Computed values

zinc selenide, (110) thin film, roughly 8 angstroms thick | revTPSS | ionization potential: 5.74 eV
chalcopyrite zinc silicon phosphide, (110) surface, 9.5 Å slab | HSE06@PBE | conduction band minimum below the vacuum level: 4.36 eV
Au [I4/mmm], (100) surface, 15.2 Å film | RPBE (remark: doubtful: it includes the strain energy of another functional's geometry) | surface energy σ: 0.67 J/m2; vs lab value: Au (Fm-3m): mean surface energy 1.4 J/m² (solid-vapor)
FeNi [R-3m, #166], (10-10) surface, 5.0 Å slab | DFT-PBEsol | net magnetization: 1.74 μB/atom
BiPtHf [I4mm, #107], (110) surface, 4.8 Å slab | DFT-PBE | work function Φ: 3.93 eV
Ti4CrWN6 [C2/m] | DFT (LDA) | DOS within ~0.4 eV of EF: 0.518 states/eV per atom | spin polarisation in the vicinity of the Fermi level: 8.06 % | maximum spin magnetic moment on a single atom: 1.703 Bohr magnetons
Ru2NbTa [P4/mmm, #123] | DFT-PBE | bulk elastic modulus: 234 GPa
PtMn [P4/mmm], (110) surface, 10.1 Å film | SevenNet-0 (machine-learned potential) (remark: not the ground state) | surface energy σ: 1.24 J/m2
scandium niobate [Pmn2_1, #31], (100) surface, 8.5 Å slab | DFT-PBEsol | surface energy σ: 1.17 J/m2
silica [Pna2_1, #33], (100) surface, 5.1 Å slab | HSE06@PBE | calculated minimum direct band gap: 7.501 eV; vs lab value: bulk SiO2 (P42/mnm): optical gap 8.75 eV (single crystal, 290 K, optical absorption threshold)
bismuth telluride [R-3m, #166], atomically thin sheet, N = 2 layers | r²SCAN+D3(BJ) | ionization potential: 5.09 eV; vs lab value: Bi2Te3 (R-3m): ionisation energy 5.3 eV (photoemission threshold)
BaTeS2 [P-42_1m, #113], (100) surface, 10.8 Å slab | HSE06@PBE | conduction band minimum below the vacuum level: 3.79 eV